Simulation summary

With DFT-r2SCAN, we obtain for yttrium dodecaboride in Fm-3m a fraction of the positive contribution to thermal expansion canceled by modes with negative Grüneisen parameters at 300 K (r2SCAN) of 2 %, a fully quasi-harmonic mean linear thermal expansivity at T = 300 K computed with r2SCAN of 3.9 10⁻⁶/K and an average αK_T from 300 to 1000 K calculated with r²SCAN of 4.14 MPa/K. When it is measured, the linear thermal expansion coefficient is 6.6 10⁻⁶/K (UB12 type, 298 to 873 K).
Calculations on V$_{8}$Ni in I4/mmm with DFT-r2SCAN yield a fraction of the positive contribution to thermal expansion canceled by modes with negative Grüneisen parameters at 300 K (r2SCAN) of 0.00 %, a fully quasi-harmonic mean linear thermal expansivity at T = 300 K computed with r2SCAN of 8.1 10⁻⁶/K and a r2SCAN mismatch in average coefficient of linear thermal expansion at 300 K against a target of 21 × 10⁻⁶/K of 13.1 10⁻⁶/K.
With DFT-r2SCAN, we obtain for B20 cobalt monosilicide a fraction of the positive contribution to thermal expansion canceled by modes with negative Grüneisen parameters at 300 K (r2SCAN) of 0.00 % and a fully quasi-harmonic mean linear thermal expansivity at T = 300 K computed with r2SCAN of 9.0 10⁻⁶/K. Measurements on it find a linear thermal expansion coefficient of 9.8 10⁻⁶/K (300 K, dilatometry).
Calculations on Y$_{2}$ZrN$_{3}$ in I4/mmm with DFT-r2SCAN yield a fraction of the positive contribution to thermal expansion canceled by modes with negative Grüneisen parameters at 300 K (r2SCAN) of 0.00 %, a fully quasi-harmonic mean linear thermal expansivity at T = 300 K computed with r2SCAN of 8.4 10⁻⁶/K and an average αK_T from 300 to 1000 K calculated with r²SCAN of 5.14 MPa/K.
Calculations on Mn$_{6}$Sn$_{2}$CN in P4/mmm with DFT-r2SCAN yield a fraction of the positive contribution to thermal expansion canceled by modes with negative Grüneisen parameters at 300 K (r2SCAN) of 0.00 %, a fully quasi-harmonic mean linear thermal expansivity at T = 300 K computed with r2SCAN of 14.1 10⁻⁶/K and an Eα² at 300 K (Young's modulus E, mean linear CTE α from r2SCAN) of 26.8 J/(m³ K²).
Calculations on Hf$_{3}$AlB$_{8}$ in P6/mmm with DFT-r2SCAN yield a fraction of the positive contribution to thermal expansion canceled by modes with negative Grüneisen parameters at 300 K (r2SCAN) of 0.00 % and a fully quasi-harmonic mean linear thermal expansivity at T = 300 K computed with r2SCAN of 6.5 10⁻⁶/K.
With DFT-r2SCAN, we obtain for γ-dicalcium silicate in Pnma a fraction of the positive contribution to thermal expansion canceled by modes with negative Grüneisen parameters at 300 K (r2SCAN) of 7 %, a fully quasi-harmonic mean linear thermal expansivity at T = 300 K computed with r2SCAN of 8.2 10⁻⁶/K and an average αK_T from 300 to 1000 K calculated with r²SCAN of 2.66 MPa/K. In the lab, Ca2SiO4 (β, P21/c) shows a linear thermal expansion coefficient of 14.4 10⁻⁶/K (298 to 1273 K).
Calculations on Hf$_{4}$NbN$_{5}$ in I4/m with DFT-r2SCAN yield a fraction of the positive contribution to thermal expansion canceled by modes with negative Grüneisen parameters at 300 K (r2SCAN) of 0.00 % and a fully quasi-harmonic mean linear thermal expansivity at T = 300 K computed with r2SCAN of 7.1 10⁻⁶/K.